Computed values

ZrScBa2O6 (Fm-3m) by PET-OMAD-S (machine-learned potential) -> volume 14.5 Å³ per atom
Pd4GeSi (P4mm) by PET-OMat-S (machine-learned potential) -> shear modulus (Hill average) 37.27 GPa, Young's modulus (Hill average) 103.4 GPa, elastic constant C11 179.7 GPa, elastic constant C12 147.6 GPa, elastic constant C13 113.8 GPa, elastic constant C33 273.3 GPa
In3Ni2 (P-3m1), uniaxial strain ∥ [11-20]: -0.8% by DFT (PBEsol) (remark: without LO-TO splitting) -> highest zone-center phonon frequency 210 cm⁻¹
HgBa2P2 (I4/mmm) by r2SCAN meta-GGA -> calculated band gap 0.42 eV
ScTaO4 (C2/c), on the lattice of LuTaO4 by DD-RSH-CAM -> calculated band gap 6.55 eV
Pd3Pt (I4/mmm) by r2SCAN meta-GGA -> volume 15.0 Å³ per atom
Sr2Mg4BiSb3 (Amm2) by r2SCAN meta-GGA -> highest zone-centre vibration of the computed cell 310.0 cm⁻¹
TaAu3Al2 (P4/mmm) by optPBE-vdW -> lowest optical phonon at the zone centre (negative if imaginary) 23.71 cm⁻¹
SrB2Te4 (Cccm) by PET-OMAD-S+D3(BJ) (machine-learned potential) -> lowest optical phonon at the zone centre (negative if imaginary) 36.16 cm⁻¹, mean lattice thermal conductivity at 300 K 2.605 W/(m K), mean lattice thermal conductivity at 300 K with a single isotope of each element 2.726 W/(m K)
LiAuF4 (I4/mcm) by r2SCAN+D3(BJ) -> volume 12.0 Å³ per atom [measured: LiAuF4 (C2/c): volume 12.22 Å³/atom (diffraction)]
LaNa2CsCl6 (R3) by DFT-LDA -> formation energy -2.23 eV per atom
AlCdAsS (R3m) by HSE06 hybrid DFT -> formation energy -0.73 eV per atom
AgCo2Ti2 (Immm) by DFT (PBEsol) -> net magnetic moment 0.11 μB per atom
RbSi2N2I3 (Pmmn) by DFT (PBEsol) (remark: doubtful) -> density of states within about 0.4 eV of the Fermi level 0.271 states/eV per atom
AgCuAsO4 (I-4), +4.5% shear strain between [100] and [001] by r2SCAN meta-GGA -> net magnetic moment 0.14 μB per atom
Ca3AsF3 (P2_1/m) by HSE06 hybrid DFT -> volume 21.7 Å³ per atom
BaHOCl (P63mc) by r2SCAN+D3(BJ) -> formation energy -2.38 eV per atom [measured: BaCl2Ba(OH)2 (phase not stated): formation enthalpy -1824.4 kJ/mol, or -2.3636 eV/atom (298 K)]
Nb5Ta3 (P4/mmm) by mBEEF -> volume 17.4 Å³ per atom
Al3P2As (I-4m2), biaxial ε∥ = +1.5%, (001) plane by DFT-LDA -> energy relative to the unstrained cell 3.521 meV/atom, mean in-plane stress, positive in tension 1.762 GPa
L21 AlFeCo2, biaxial ε∥ = -2%, (001) plane by SevenNet-0 (machine-learned potential) -> volume 11.5 Å³ per atom
Zn2HgCdTe4 (Cm) by Stillinger-Weber (force field) -> volume 31.0 Å³ per atom
Al2GaP2Sb (I-4m2), biaxial ε∥ = +1%, (001) plane by DD-r2SCANH -> calculated smallest direct gap 1.794 eV
NiAs-type AlAs (P63/mmc), +1.2% biaxial strain in the (0001) plane by optB88-vdW (remark: without LO-TO splitting) -> highest zone-center phonon frequency 383 cm⁻¹ [measured: unstrained AlAs (zinc blende, F-43m): highest zone-centre phonon 363 cm⁻¹ (Raman)]
Ca2GaAl (Cmcm) by r2SCAN meta-GGA -> resistivity at 300 K 35.1 μΩ cm
wurtzite indium monophosphide, biaxial ε∥ = -0.8%, (11-20) plane by DFT (PBEsol) (remark: doubtful) -> static dielectric constant 13.9 [measured: unstrained InP (cubic, F-43m): static permittivity 12.35]
GaV3O6 (R3) by DFT-LDA (remark: doubtful: it includes the strain energy of another functional's geometry) -> formation energy -2.43 eV per atom
calcium zirconium trioxide (CaZrO3) (R-3c) by DFT (PBEsol) (remark: without LO-TO splitting) -> highest zone-center phonon frequency 782 cm⁻¹
AlIn3P3Sb (Cm), lattice fixed to that of Ga3AlP3Sb by DD-r2SCANH -> calculated smallest direct gap 1.455 eV
wurtzite zinc monoselenide by Stillinger-Weber (force field) -> volume 22.8 Å³ per atom [measured: volume 22.39 Å³/atom (diffraction)]
GaKPo2 (I4/mcm) by PET-MAD-S 1.6 (machine-learned potential) -> bulk modulus 21 GPa
SrSiO3 (Pm-3m) by DFT (PBEsol) -> calculated smallest direct gap 3.682 eV
HPbSeCl (C2/m), +3% biaxial strain in the (001) plane, other dimensions held by rVV10 -> energy relative to the unstrained cell 5.757 meV/atom, mean in-plane stress, positive in tension 1.109 GPa